DFT results

Formula; Space group; System; experimental value; Theory; Remark; Result
SnGeO4; Pmn21; -; -; GGA-PBE; -; "lattice constant a 3.082 Å; b 9.330 Å; unit-cell edge length c 4.631 Å; density 6.367 g cm⁻³; mean distance to the closest neighbouring atom 1.963 Å; min. Sn–1NN distance 2.038 Å"
InGa3Te4; P3m1; -; -; PBE+D3(BJ); -; "lattice constant a 4.124 Å; unit-cell edge length c 16.90 Å; density 5.564 g cm⁻³; mean distance to the closest neighbouring atom 2.627 Å; min. Ga–1NN distance 2.451 Å; maximum first-shell Ga–neighbour separation r_max 2.698 Å"
Mg3V2Ga; Fd-3m; -; -; GGA-PBE; -; lattice constant a 12.21 Å
monoclinic indium digermanate; -; at a pressure of 3 GPa; In2Ge2O7 (C2/m): a = 6.647, b = 8.773, c = 4.918 Å (300 K, X-ray diffraction, on the paper's own axes); r²SCAN; -; "lattice constant a 6.674 Å; b 8.747 Å; unit-cell edge length c 4.924 Å; density 5.752 g cm⁻³; mean distance to the closest neighbouring atom 1.810 Å; min. In–1NN distance 2.113 Å"
fcc metallic silver; -; at a pressure of 1.5 GPa; Ag (Fm-3m) at ambient pressure: a = 4.08 Å, density 10.5 g/cm³ (pure); GGA-PBEsol; -; "lattice constant a 4.035 Å; density 10.91 g cm⁻³; mean distance to the closest neighbouring atom 2.853 Å; min. Ag–1NN distance 2.853 Å; maximum first-shell Ag–neighbour separation r_max 2.853 Å; volume change -1.210 %"
PbSiCSn; Cm; -; -; GGA-PBEsol; doubtful: the cell's symmetry or starting geometry may have kept it from a lower structure; "lattice constant a 27.18 Å; b 3.216 Å; unit-cell edge length c 5.808 Å; density 7.343 g cm⁻³; interaxial angle β in the conventional cell 101.9 deg"
Ba2CoP3; P21/c; -; -; GGA-PBE; -; "lattice constant a 6.493 Å; b 6.929 Å; unit-cell edge length c 12.95 Å; interaxial angle β in the conventional cell 90.40 deg"
PbCdH4; P4/mmm; at a pressure of 6 GPa; -; GGA-PBE; -; "lattice constant a 3.643 Å; unit-cell edge length c 5.233 Å; density 7.739 g cm⁻³; mean distance to the closest neighbouring atom 2.207 Å; min. H–1NN distance 2.189 Å; maximum first-shell H–neighbour separation r_max 2.806 Å"
Mn3Co3GaGe; P4mm; uniaxial [001] strain of +1%; -; GGA-PBEsol; -; "lattice constant a 3.795 Å; unit-cell edge length c 6.346 Å; density 8.792 g cm⁻³; mean distance to the closest neighbouring atom 2.435 Å; min. Co–1NN distance 2.417 Å; maximum first-shell Co–neighbour separation r_max 2.686 Å"
phenacite-type trigermanium tetranitride; -; initial space group P63/m; "a = 8.038, c = 3.074 Å (powder); Ge3N4 (rhombohedral, R-3): density 5.25 g/cm³ (pycnometry)"; GGA-PBE; -; "lattice constant a 8.122 Å; unit-cell edge length c 3.111 Å; density 5.118 g cm⁻³; mean distance to the closest neighbouring atom 1.852 Å; shortest interatomic distance involving Ge 1.850 Å"
CaMnBi2; P4/nmm; -; a = 4.5, c = 11.08 Å (diffraction); GGA-PBEsol; -; "lattice constant a 4.447 Å; unit-cell edge length c 10.53 Å; density 8.179 g cm⁻³; mean distance to the closest neighbouring atom 3.003 Å; min. Ca–1NN distance 3.313 Å; maximum first-shell Ca–neighbour separation r_max 3.502 Å"
trigonal tellurium; P3121; -; a = 4.45, c = 5.92 Å (hexagonal), density 6.24 g/cm³ (hexagonal-rhombohedral, metallic); GGA-PBEsol; -; "lattice constant a 4.318 Å; unit-cell edge length c 5.951 Å; density 6.616 g cm⁻³; mean distance to the closest neighbouring atom 2.911 Å"